Computed values

According to PBEsol, Fe2Co3Ni3 in No. 69 (uniaxially strained by -1.5% along [010]) has a length of lattice vector a of 6.982 Å, a lattice parameter b of 6.870 Å, a length of lattice vector c of 7.039 Å, a density of 9.140 g/cm3, a mean nearest-neighbour (NN) spacing of 2.449 Å and a minimum distance from Fe to its nearest neighbors of 2.449 Å.
At the r²SCAN level, Au4CuIn2Sn in No. 25 (under an applied pressure of 4 GPa) shows a length of lattice vector a of 3.401 Å, a lattice parameter b of 4.310 Å, a length of lattice vector c of 10.45 Å, a density of 13.01 g/cm3, a mean nearest-neighbour (NN) spacing of 2.735 Å and a minimum distance from In to its nearest neighbors of 2.621 Å.
According to PBE, rutile nickel(II) fluoride has a length of lattice vector a of 4.715 Å, a length of lattice vector c of 3.094 Å, a density of 4.669 g/cm3 and a mean nearest-neighbour (NN) spacing of 2.021 Å. In the lab, NiF2 (P42/mnm) shows a = 4.651, c = 3.084 Å (tetragonal) and a density of 4.7 g/cm³ (298 K).
According to PBEsol, 2H-LiNbS2 in No. 194 (uniaxially strained by -3.6% along [11-20]) has a length of lattice vector a of 3.320 Å, a length of lattice vector c of 12.97 Å, a density of 4.503 g/cm3, a mean nearest-neighbour (NN) spacing of 2.471 Å, a minimum distance from S to its nearest neighbors of 2.457 Å and a longest center-to-vertex distance in the S coordination polyhedron of 2.540 Å. Experiment gives unstrained LiNbS2 (P63/mmc) a = 3.331, c = 12.9 Å.
At the PBE level, Ni2Ag3Sn2 in Pnma shows a length of lattice vector a of 8.225 Å, a lattice parameter b of 4.501 Å and a length of lattice vector c of 13.19 Å.
According to PBEsol, CoNiSe2 in No. 164 (under an applied pressure of 2.5 GPa) has a length of lattice vector a of 3.592 Å, a length of lattice vector c of 5.053 Å, a density of 8.104 g/cm3, a mean nearest-neighbour (NN) spacing of 2.413 Å and a mean distance d_avg of the 8 nearest atoms from the Co site of 2.430 Å.
At the PBEsol level, SnSi5C3Ge3 in No. 156 shows a length of lattice vector a of 3.071 Å, a length of lattice vector c of 22.11 Å, a density of 4.718 g/cm3 and a mean nearest-neighbour (NN) spacing of 2.216 Å.
According to PBE+D3(BJ), W2Mo2Se7Te in Pm (-2% biaxial strain in the (001) plane) has a length of lattice vector a of 5.607 Å, a lattice parameter b of 3.241 Å, a length of lattice vector c of 13.03 Å, a density of 8.695 g/cm3, a mean nearest-neighbour (NN) spacing of 2.536 Å and a minimum distance from Mo to its nearest neighbors of 2.516 Å.
At the PBEsol level, ordered LiTa0.5Nb0.5O3 in No. 148 (+2.4% biaxial strain parallel to (0001)) shows a length of lattice vector a of 5.290 Å, a length of lattice vector c of 13.50 Å, a density of 5.844 g/cm3, a mean nearest-neighbour (NN) spacing of 2.003 Å, a minimum distance from Nb to its nearest neighbors of 1.988 Å and a longest center-to-vertex distance in the Nb coordination polyhedron of 1.988 Å.
At the LDA level, AgSb2Au in No. 65 (under an applied pressure of 4.5 GPa) shows a length of lattice vector a of 3.052 Å, a lattice parameter b of 5.473 Å, a length of lattice vector c of 9.816 Å, a density of 11.11 g/cm3, a mean nearest-neighbour (NN) spacing of 2.886 Å and a minimum distance from Au to its nearest neighbors of 2.883 Å.
At the r²SCAN level, ordered InSe0.5S0.5 in No. 31 (+1.6% biaxial strain parallel to (001)) shows a length of lattice vector a of 4.115 Å, a lattice parameter b of 4.886 Å, a length of lattice vector c of 10.79 Å, a density of 5.214 g/cm3, a mean nearest-neighbour (NN) spacing of 2.567 Å and a minimum distance from Se to its nearest neighbors of 2.640 Å.
At the PBEsol level, In5GaPAs5 in No. 156 (+1.5% biaxial strain parallel to (0001)) shows a length of lattice vector a of 4.296 Å, a length of lattice vector c of 20.56 Å, a density of 5.301 g/cm3, a mean nearest-neighbour (NN) spacing of 2.582 Å, a minimum distance from P to its nearest neighbors of 2.550 Å and a longest center-to-vertex distance in the P coordination polyhedron of 2.600 Å.
At the PBEsol level, La4Y2O9 in No. 146 (+0.5% biaxial strain parallel to (0001)) shows a length of lattice vector a of 6.653 Å, a length of lattice vector c of 17.77 Å, a density of 6.417 g/cm3, a mean nearest-neighbour (NN) spacing of 2.327 Å, a minimum distance from Y to its nearest neighbors of 2.216 Å and a longest center-to-vertex distance in the Y coordination polyhedron of 2.239 Å.
According to PBE, Zn3S2Se in No. 156 (-1.2% biaxial strain parallel to (11-20)) has a length of lattice vector a of 3.892 Å, a length of lattice vector c of 9.491 Å, a density of 4.477 g/cm3, a mean nearest-neighbour (NN) spacing of 2.359 Å, a minimum distance from Se to its nearest neighbors of 2.425 Å and a longest center-to-vertex distance in the Se coordination polyhedron of 2.462 Å.
According to r²SCAN, Hf2TiMoC4 in No. 12 has a length of lattice vector a of 10.52 Å, a lattice parameter b of 3.170 Å, a length of lattice vector c of 5.490 Å, a density of 10.11 g/cm3, a mean nearest-neighbour (NN) spacing of 2.219 Å and a β (conventional cell) of 100.1 °.
According to r²SCAN, B20 cobalt monosilicide in No. 198 (under an applied pressure of 8 GPa) has a length of lattice vector a of 4.339 Å, a density of 7.074 g/cm3, a mean nearest-neighbour (NN) spacing of 2.274 Å, a minimum distance from Co to its nearest neighbors of 2.274 Å, a longest center-to-vertex distance in the Co coordination polyhedron of 2.671 Å and a volume strain εV of -2.966 %. Measurements on CoSi (P213) at ambient pressure find a density of 6.56 g/cm³ (300 K). Measurements on CoSi (cP8, P213) at ambient pressure find a = 4.45 Å.
At the PBE level, YScTa2O8 in No. 5 (+1.5% biaxial strain parallel to (001)) shows a length of lattice vector a of 6.996 Å, a lattice parameter b of 11.05 Å, a length of lattice vector c of 5.017 Å, a density of 7.132 g/cm3, a mean nearest-neighbour (NN) spacing of 1.968 Å and a minimum distance from O to its nearest neighbors of 1.890 Å.
According to PBEsol, HfMn3Fe3SiGe5 in No. 3 (-0.8% biaxial strain parallel to (100)) has a length of lattice vector a of 4.950 Å, a lattice parameter b of 7.895 Å, a length of lattice vector c of 4.920 Å, a density of 8.925 g/cm3, a mean nearest-neighbour (NN) spacing of 2.458 Å and a minimum distance from Ge to its nearest neighbors of 2.424 Å.
At the PBEsol level, ordered In0.5Al0.5P0.25As0.75 in No. 8 (uniaxially strained by -1.6% along [010]) shows a length of lattice vector a of 13.70 Å, a lattice parameter b of 4.045 Å, a length of lattice vector c of 7.174 Å, a density of 4.571 g/cm3, a mean nearest-neighbour (NN) spacing of 2.462 Å and a minimum distance from P to its nearest neighbors of 2.402 Å.
According to PBEsol, CoFe in No. 221 has a length of lattice vector a of 2.798 Å, a density of 8.705 g/cm3 and a mean nearest-neighbour (NN) spacing of 2.423 Å. As measured, CoFe (Pm-3m) has a = 2.856 Å (wairauite) and a density of 8.23 g/cm³ (wairauite, calculated from X-ray cell).
At the r²SCAN level, PbSi3C2Ge2 in Cmm2 (-2% uniaxial strain along [001]) shows a length of lattice vector a of 6.379 Å, a lattice parameter b of 7.955 Å, a length of lattice vector c of 5.264 Å, a density of 5.728 g/cm3, a mean nearest-neighbour (NN) spacing of 2.104 Å and a minimum distance from Pb to its nearest neighbors of 2.501 Å.
At the PBEsol level, ordered PbHf0.5Ti0.5O3 in No. 123 (under an applied pressure of 4.5 GPa) shows a length of lattice vector a of 4.004 Å, a length of lattice vector c of 7.925 Å, a density of 9.632 g/cm3, a mean nearest-neighbour (NN) spacing of 2.122 Å, a minimum distance from Pb to its nearest neighbors of 2.754 Å and a longest center-to-vertex distance in the Pb coordination polyhedron of 2.880 Å.
At the PBE+D3(BJ) level, BiSbSeTe2 in C2/m shows a length of lattice vector a of 19.76 Å, a lattice parameter b of 4.241 Å, a length of lattice vector c of 7.355 Å, a density of 7.220 g/cm3, a mean nearest-neighbour (NN) spacing of 2.995 Å and a β (conventional cell) of 97.11 °.
At the PBEsol level, B2 PdIn (under an applied pressure of 9 GPa) shows a length of lattice vector a of 3.188 Å, a density of 11.34 g/cm3, a mean nearest-neighbour (NN) spacing of 2.761 Å, a minimum distance from Pd to its nearest neighbors of 2.761 Å, a longest center-to-vertex distance in the Pd coordination polyhedron of 2.761 Å and a volume strain εV of -5.433 %. In the lab, PdIn (Pm-3m) at ambient pressure shows a = 3.243 Å.